Simulation summary

formula  symmetry  case  functional  remark  result  lab value
Y2Fe2CSi2  C2/m, No. 12  neutral Y vacancy, 28-atom host supercell, chemical potentials taken from the elemental phases  r2SCAN+rVV10  -  defect formation energy 4.73 eV  -
(10-11)-oriented BaCa2P2 surface  P-3m1, No. 164  3.6 Å thick film  HSE06  -  specific surface energy 0.51 J m-2  -
Li2BaSiTe4  I-42m, No. 121  Sb-for-Te substitution, site fraction 1/16  HSE06  doubtful  calculated largest Eg near the Fermi energy 0.766 eV  -
ordered InAs0.8Sb0.2  Cm, No. 8  neutral In vacancy (next to 4 As), 30-atom supercell  PBEsol  doubtful  net spin magnetic moment per cell 0.185 Bohr magnetons; largest local spin magnetic moment μ_spin 0.024 Bohr magnetons  -
Fe6PtPdNi2  P4mm  (110) surface, 7.5 Å film  AM05  doubtful: it includes the strain energy of another functional's geometry  specific surface energy 2.64 J m-2  -
Ca6Pd2Ge  P31m, No. 157  neutral C in an interstitial position, 27-atom supercell  PBEsol  -  largest atomic shift in the host crystal 1.543 Å  -
(110)-oriented TiVZn4 surface  P4/mmm, No. 123  7.7 Å thick film  r2SCAN  doubtful  specific surface energy 1.44 J m-2  -
ordered Ga0.875Al0.125P0.5As0.5  P3m1, No. 156  Ge-for-As substitution (site 4 of 4), 6.25% Ge substitution  HSE06  -  calculated largest Eg near the Fermi energy 1.239 eV; calculated HOMO-LUMO energy gap ΔEHL 0.000 eV  -
SrYGa  P4/nmm, No. 129  neutral H in an interstitial position, 24-atom host supercell, chemical potentials taken from the elemental phases  PBEsol  -  defect formation energy -0.45 eV  -
(10-10)-oriented HfNi3Ge2 surface  P6_3/mmc, No. 194  10.5 Å thick film  r2SCAN+rVV10  doubtful: it includes the strain energy of another functional's geometry  specific surface energy 2.03 J m-2  -
(11-20)-oriented AgCu3Al2 surface  P3m1, No. 156  4.1 Å thick film  r2SCAN  -  average nearest-neighbor distance 2.476 Å; slab thickness between the outermost nuclei 2.949 Å; minimum interatomic distance 2.366 Å  -
CuAsSe2  Pna21  (100) surface, 3.8 Å film  HSE06  -  calculated energy gap 1.53 eV  -
BaGaAl  P4/nmm, No. 129  In-for-Ga substitution, site fraction 1/8  PBEsol+D3(BJ)  doubtful: it includes the strain energy of another functional's geometry  substitutional energy 0.24 eV  -
WAl5  P6322  Au substituting for Al (site 1 of 3), 1 in 30  HSE06  -  substitutional energy 1.07 eV  -
HoCuPb  P6_3mc, No. 186  -  r2SCAN  -  V/N 22.4 Å³ per atom  -
Nb6RhNi  Pm-3, No. 200  neutral Ni on the Rh site, 32-atom host supercell, chemical potentials taken from the elemental phases  PET-OMat-S (machine-learned potential)  -  defect formation energy 0.83 eV  -
Ta4Mo  I4/mmm  (001) surface, 8.2 Å film  HSE06  -  N(E) within ~0.2 eV of EF 0.712 states/eV per atom  -
(110)-oriented Mg2NiAg surface  P4/mmm, No. 123  6.5 Å thick film  r2SCAN  -  specific surface energy 1.14 J m-2  -
uranium dibismuthide (UBi2)  P4/nmm, No. 129  (001) facet, 8.8 Å thick film  HSE06  not the ground state  calculated energy gap 0.00 eV  bulk UBi2 (P4/nmm): band gap = 0 eV (a metal, no gap)
(11-20)-oriented PtCoGe surface  P3m1, No. 156  4.0 Å thick film  HSE12s  doubtful: it includes the strain energy of another functional's geometry  specific surface energy 0.45 J m-2  -
Sc4CoPd2Zn  R-3m, No. 166  neutral Pd vacancy, 32-atom supercell  HSE12s  -  N(E) within ~0.4 eV of EF 0.466 states/eV per atom  -
K2MnH6  Fm-3m, No. 225  -  HSE06  -  calculated energy gap 4.57 eV  -
Ba3ZnHgP4  Cm, No. 8  -  PBEsol  -  formation energy from the elements -0.81 eV atom⁻¹  -
(100)-oriented ordered Cd0.2Hg0.8S0.2Se0.8 surface  I-4m2, No. 119  6.4 Å thick film  HISS  -  calculated min. direct gap 1.838 eV  -
RhPd3  Pm-3m, No. 221  neutral Pd vacancy, 32-atom cell, Rh-rich growth conditions  r2SCAN+SOC  -  defect formation energy 1.43 eV  -
strontium fluorotitanate (SrTiF6)  Fm-3m, No. 225  -  PET-MAD-S 1.6 (machine-learned potential)  -  formation energy from the elements -3.94 eV atom⁻¹  -
Ce2Cu2O2TeS  Imma, No. 74  -  PBEsol  -  V/N 17.1 Å³ per atom  -
(110)-oriented FeZn surface  P4/mmm, No. 123  8.9 Å thick film  r2SCAN  -  work function 4.39 eV  -
(001)-oriented SrCa2Te3 surface  Immm, No. 71  6.8 Å thick film  HSE12+SOC  -  electron affinity χ 2.86 eV  -
MgSn2As2  R-3m, No. 166  -  PBEsol  without LO-TO splitting  highest Γ-point phonon frequency 202 cm-1  -
RhNiSi4  C2/m, No. 12  -  r2SCAN  -  lattice parameter a 6.737 Å; b-axis length 3.889 Å; c 6.789 Å; theoretical density 5.423 g/cm3; average nearest-neighbor distance 2.357 Å; mean nearest-neighbour (NN) distance of silicon for a coordination number of 4 2.389 Å  -
CuAgAl2S3Te  P1, No. 1  -  LDA  -  alloy formation enthalpy from the C2 parent compounds Cu2Al2S3Te and Ag2Al2S3Te 7.346 meV per atom  -